At the DFT (LDA) level, GeS4Si (space group #57) (SL with (m, n) = (2, 2)) shows an electron effective mass of 0.64 m_e.

According to PBE+D3(BJ), a sheet of Sc2SeTe2 (two layers, parallel, Te over Te) has a binding energy of the two layers of 0.400 J/m².

According to PBE+D3(BJ), a sheet of VTeSe (two layers, parallel, Se over Te) has a lattice constant a of 3.416 Å, a mean distance to the nearest neighbour of 2.553 Å, a height between the outermost atoms of 10.35 Å and a spacing of the two layers' centres of 6.997 Å.

Measurements on AgAlS2 (I-42d) find a volume of 20.80 Å³/atom (diffraction). At the PET-OMAD-S (machine-learned potential) level, chalcopyrite silver aluminum disulfide shows a volume of 20.7 Å³/atom.

At the PBE+D3(BJ) level, a sheet of PtSSe (double layer, interlayer rotation 180°, Se at the Pt top site) shows a lattice constant a of 3.630 Å, a mean distance to the nearest neighbour of 2.444 Å, a height between the outermost atoms of 7.795 Å and a spacing of the two layers' centres of 5.235 Å.

At the vdW-DF2 level, PdPtSr (space group #74) (SL with (m, n) = (1, 1)) shows a density of states within about 0.4 eV of the Fermi level of 0.474 states/eV per atom.

According to DFT (LDA), Fe2NbRu2Sc2Ta (space group #99) (SL with (m, n) = (1, 1)) has a magnetic moment of 0.00 μB/atom.

According to DFT-PBEsol, CoCu2Sn (space group #63) has a computed band gap of 0.00 eV.

At the MS2 level, AsCdIMg (space group #160) shows a computed band gap of 0.27 eV.

When Au (Fm-3m) is measured, the plasma energy is 8.7 eV. According to DFT-PBE, Au (gold) (space group #225) has a density of states within about 0.4 eV of the Fermi level of 0.291 states/eV per atom, a Drude plasma energy (mean over directions) of 8.733 eV and a resistivity times mean free path, ρλ (mean over directions) of 8.685 10⁻¹⁶ Ω m².

According to r2SCAN+D3(BJ)+SOC, a sheet of PtS2 (platinum(IV) sulfide) (two monolayers stacked with a 180° twist, sulfur above sulfur) has an electron affinity of 4.67 eV.

At the PBE+D3(BJ) level, a sheet of MoSe2 (two layers, turned 180°, Se over Se) shows a lattice constant a of 3.280 Å, a mean distance to the nearest neighbour of 2.530 Å, a height between the outermost atoms of 10.33 Å and a spacing of the two layers' centres of 6.978 Å.

According to DFT-PBEsol, CsO2Rb (space group #47) (SL with (m, n) = (2, 2)) has a computed band gap of 1.78 eV.

According to PBE+D3(BJ), a sheet of GaTe (gallium(II) telluride) (double layer, interlayer rotation 180°, Te at the Ga top site) has an electron affinity of 4.06 eV.

According to DFT-PBE, CHfNZr (space group #156) (SL with (m, n) = (1, 1)) has a formation energy of -1.22 eV/atom.

According to DFT-PBEsol, HgS2Zn (space group #156) has a density of 6.165 g/cm³, a mean distance to the nearest neighbour of 2.378 Å, a lattice constant a of 3.948 Å, a lattice constant c of 6.587 Å and a mean distance from Zn to its 4 nearest neighbours of 2.364 Å.

At the DFT-PBEsol level, HfS8SiTi2 (space group #51) (SL with (m, n) = (2, 2)) shows a mean distance from Si to its 6 nearest neighbours of 2.326 Å.

According to mBJ, cubic perovskite lanthanum aluminum oxide (remark: doubtful) has a hole mass (harmonic mean over directions) of 1.758 m_e.

At the PET-OMAD-S (machine-learned potential) level, MoW3 (space group #10) shows a formation energy of 0.00 eV/atom.

According to DFT (LDA), CdMgS4Zn2 (space group #156) (SL with (m, n) = (1, 1)) has an electron effective mass of 0.16 m_e.

According to HSE06@PBE, a sheet of AsCd2I (bilayer, parallel stacking, I over As) (remark: doubtful) has an electron affinity of 3.79 eV.

At the TPSS level, GeMoSi (space group #107) shows a density of states within about 0.4 eV of the Fermi level of 0.179 states/eV per atom.

According to r2SCAN+D3(BJ), a sheet of InTe (two layers, turned 180°, Te over a hollow) has a lattice constant a of 4.317 Å, a mean distance to the nearest neighbour of 2.814 Å, a height between the outermost atoms of 14.42 Å and a spacing of the two layers' centres of 8.883 Å.

At the DFT-PBEsol level, Co2CuNiPt2 (space group #31) (SL with (m, n) = (2, 2)) shows a volume of 12.3 Å³/atom.

According to DFT-PBEsol, HfN2Ti2Zr (space group #4) (SL with (m, n) = (2, 2)) has a computed band gap of 0.00 eV.

At the HSEsol level, a sheet of CdF2 (cadmium(II) fluoride) (two stacked monolayers, same orientation, fluorine above deeper-lying fluorine) shows an ionization potential of 10.41 eV.

According to SevenNet-0 (machine-learned potential), IrMgY (space group #74) has a shear modulus (Hill average) of 21.23 GPa, a Young's modulus (Hill average) of 58.89 GPa and a highest zone-centre vibration of the computed cell of 306.0 cm⁻¹.

At the HSE06@PBE level, a sheet of GeHgSe2 (remark: doubtful) shows an ionization potential of 5.99 eV.

At the DFT-HSE06 level, a sheet of GeSb2Se4 (remark: doubtful) shows an ionization potential of 5.80 eV.

At the DFT-PBE level, HgSTeZn (space group #156) shows a formation energy of -0.33 eV/atom.

According to PBE+D3(BJ), a sheet of Pt2STe (bilayer, parallel stacking, S over Te) has a density of states within about 0.2 eV of the Fermi level of 0.533 states/eV per atom and a binding energy of the two layers of 0.575 J/m².

At the DFT-PBEsol level, a sheet of GeBi2Te4 (two layers, parallel, Te over Te) (remark: doubtful) shows a work function of 4.32 eV.